Simulation summary

- YSiGeTaO8 [I-4m2]: GGA-PBE atomic volume 12 Å3/atom
- AlBN2 [R3m, No. 160], (11-20)-oriented surface, 4.3 Å thick film: PW91 electron affinity χ 3.8 eV
- arsenous iodide, ultrathin sheet: LDA ionization potential (IP) 6.3 eV
- TaMo4 [R-3m, No. 166], (0001)-oriented surface, 18.2 Å thick film: GGA-PBEsol mean NN distance 2.648 Å, film thickness t from the outermost nuclear positions 16.76 Å, minimum nearest-neighbour distance 2.467 Å
- wurtzite lithium bromide, (10-10)-oriented surface, 10.7 Å thick film: GGA-PBEsol mean NN distance 2.469 Å, film thickness t from the outermost nuclear positions 8.628 Å, minimum nearest-neighbour distance 2.407 Å
- HfTiN2 [P4/mmm, No. 123], (110)-oriented surface, 10.9 Å thick film: GGA-PBEsol mean NN distance 2.139 Å, film thickness t from the outermost nuclear positions 8.887 Å, minimum nearest-neighbour distance 2.040 Å
- HfTiS2Se2 [Pm, No. 6], N dopant on a S site (NS) (next to 2 Hf and 1 Ti), 1 out of 8: rev-vdW-DF2 N(E) within ~0.4 eV of EF 0.179 states/eV per atom
- FeB-type titanium monosilicide [Pnma, No. 62], (100)-oriented surface, 9.7 Å thick film: GGA-PBE N(E) within ~0.2 eV of EF 0.555 states/eV per atom
- LaRhGe3 [I4mm, No. 107], (100)-oriented surface, 8.9 Å thick film: revPBE N(E) within ~0.2 eV of EF 0.501 states/eV per atom
- FeSi-type RuSi [P213], (001) surface, 4.7 Å film: GGA-PBE γ_surf 2.0 J/m2
- tellurium-I: SCAN calculated energy gap 0.0 eV; vs lab value: band gap = 0.33 eV (298 K)
- InGaAl2Sb4 [Cm, No. 8]: GGA-PBEsol (remark: without LO-TO splitting) top zone-centre optical mode 312 cm^-1
- CrMoN2 [P3m1, No. 156], neutral N-site vacancy (VN) (site 1 of 4), supercell size: 32 atoms: r²SCAN N(E) within ~0.4 eV of EF 0.506 states/eV per atom
- SrAl2Si2 [P-3m1, No. 164], (10-11)-oriented surface, 9.7 Å thick film: GGA-PBEsol E_vac − EF 3.6 eV
- Sc2GaAlO6 [R3, No. 146], neutral Al-site vacancy (VAl), supercell size: 40 atoms: r2SCAN+rVV10 net magnetic moment of the simulation cell (spin only) 3 μ_B, max. atomic spin moment ms 0.491 μ_B
- β-caesium chloride: GGA-PBE atomic volume 44 Å3/atom; vs lab value: volume = 43.24 Å³/atom (diffraction)